| Compound | Space group | Method | Cell volume per atom [Å3/atom] | measured |
|---|---|---|---|---|
| CaCdO2 | Cmmm | HSE06 | 13.4 | - |
| KLiCdTe2 | I-4m2 | r2SCAN+rVV10 | 30.6 | - |
| yttrium gold antimonide Y5Au2Sb | I4/mcm | GGA-PBE | 26.8 | - |
| ZrFeP | Pnma | GGA-PBE | 14.0 | - |
| hexagonal Ge2Sb2Te5 | P-3m1 | r2SCAN+D4 | 30.7 | - |
| U2GeN2 | I4/mmm | GGA-PBE | 16.8 | - |
| beta-NiS | - | r²SCAN | 13.9 | volume 13.96 Å³/atom (diffraction) |
| Hg3Te2At2 | I213 | r2SCAN+rVV10 | 37.0 | - |